Formula & Symmetry & System & experiment & Theory & Result \\
\hline
Li$_2$O & Pnma, No. 62 & +1.6% axial strain in the [100] direction & - & HSE06 hybrid DFT & calculated E$_g$ (direct) 7.528 eV; energy relative to the unstrained structure 1.035 meV per atom; uniaxial stress σ (positive in tension) 2.791 GPa \\
In$_2$C$_3$N$_6$ & C2/m, No. 12 & -3% axial strain in the [100] direction & - & B3LYP & calculated E$_g$ (direct) 3.397 eV \\
LiZn2GaS4 & I-42m & at 15 GPa & - & HSE06 hybrid DFT & calculated E$_g$ (direct) 4.110 eV \\
Cs$_2$AgAs & Cmcm, No. 63 & +4.5% biaxial strain in (001), no Poisson relaxation & - & r2SCAN+D4 & calculated E$_g$ (direct) 1.278 eV \\
cubic KTaO$_3$ & - & +1.2% axial strain in the [001] direction & unstrained KTaO3 (Pm-3m): smallest direct gap = 4.15 eV (295 K, spectroscopic ellipsometry) & PBEsol0 & calculated E$_g$ (direct) 4.838 eV \\
SnZnLi$_2$STe$_3$ & Cm, No. 8 & - & - & AM05 & calculated E$_g$ (direct) 0.432 eV \\
ordered GeS$_{0.5}$Te$_{1.5}$ & Cm, No. 8 & -0.8% equibiaxial strain in (001) & - & HSE06+D3(BJ) & calculated E$_g$ (direct) 0.555 eV; energy relative to the unstrained structure -0.317 meV per atom; avg. in-plane stress (+ = tension) -0.547 GPa \\
KNaLiVTe4 & I-4 & - & - & DFT-LDA & calculated E$_g$ (direct) 0.244 eV \\
ordered Hf$_{0.5}$Zr$_{0.5}$O$_2$ & Pmn2$_1$, No. 31 & - & - & HSEsol & calculated E$_g$ (direct) 4.560 eV \\
ScYAl$_2$N$_4$ & P2/m, No. 10 & - & - & HSE06 hybrid DFT & calculated E$_g$ (direct) 1.812 eV; directionally averaged hole effective mass (harmonic mean) 0.466 mₑ \\
Bi$_4$P$_2$S$_3$ & P$\bar{3}$m1, No. 164 & - & - & r2SCAN+D3(BJ) & calculated E$_g$ (direct) 0.931 eV \\
AgSnGaF$_6$ & P3, No. 143 & - & - & DFT-LDA & calculated E$_g$ (direct) 3.558 eV \\
GaBrI2 & Cm & on the lattice of AlBrI2 & - & RS-DDH & calculated E$_g$ (direct) 3.682 eV \\
Na2TiF6 & P-62m & - & - & DFT (PBEsol) & calculated E$_g$ (direct) 4.038 eV \\
beta-Ge$_3$N$_4$ & - & - & - & B3LYP+SOC & calculated E$_g$ (direct) 4.030 eV \\
cubic diamond (C) & - & - & smallest direct gap = 7.02 eV (diamond, single crystal, 295 K, reflectance) & HSE06 hybrid DFT & calculated E$_g$ (direct) 7.003 eV \\